Calculations on TlPbI₃ in Cmcm (shear strain of +4.5% between the [001] and [100] directions) with GGA-PBE yield a hole effective mass (harmonic mean over directions) of 0.820 m0, an energy relative to the unstrained structure of 1.334 meV per atom and a shear component of the stress tensor of 0.216 GPa.

Calculations on CuPTe₂ in R3̄m with PET-OMat-S (machine-learned potential) yield an atomic volume of 22.0 Å^3/atom.

Calculations on WTiC in R3m (cell parameters taken from ZrTiC) with vdW-DF yield an average DOS within approximately ±0.2 eV of the Fermi level of 0.679 states/eV per atom and a ⟨v_F⟩ of 2.450 10⁵ m/s.

With GGA-PBEsol, we obtain for Mg₆SeTe₅ in Cm a calculated density of 3.724 g/cm³, an avg. NN distance r_NN of 2.699 angstrom, an a of 7.778 angstrom, a lattice parameter b of 13.48 angstrom, a unit-cell edge length c of 7.778 angstrom and a lattice parameter β (conventional cell) of 109.4 deg.

In the lab, K2SiO3 (P21/c) shows a volume of 16.80 Å³/atom (diffraction). With GGA-PBEsol, we obtain for K₂SiO₃ in Cmc2₁ an atomic volume of 16.7 Å^3/atom.

Calculations on Bi₂InGaO₆ in P6̄m2 with SevenNet-0 (machine-learned potential) yield a formation enthalpy of -1.44 eV atom⁻¹.

Calculations on Mg₅SSe₃Te in Imm2 with r²SCAN (remark: doubtful) yield a hole effective mass (harmonic mean over directions) of 0.711 m0.

In experiments on unstrained ZnS (10-layer polytype, P63mc), the volume is 19.76 Å³/atom (diffraction). Calculations on 10H-ZnS (+2.4% uniaxial deformation along [0001]) with SevenNet-0 (machine-learned potential) yield an atomic volume of 20.5 Å^3/atom.

With HSE06@PBE, we obtain for CdZnS₂ in R3m (-1% (0001) biaxial strain) a theoretical minimum vertical band gap of 2.232 eV.

With PET-MAD-S 1.6 (machine-learned potential), we obtain for PtPd2NiSi4 in Pm (at 6 GPa) an atomic volume of 13.7 Å^3/atom.

In the lab, ZrO2 (Fm-3m) shows a band gap of 5.8 eV (cubic fluorite, indirect). Calculations on c-ZrO₂ with GW (G0W0@PBE) yield a theoretical VBM–CBM gap of 4.80 eV.

With rigid-ion Morse (force field), we obtain for Ruddlesden-Popper Sr2ZrO4 in I4/mmm (-0.5% uniaxial strain along [110]) an atomic volume of 15.8 Å^3/atom.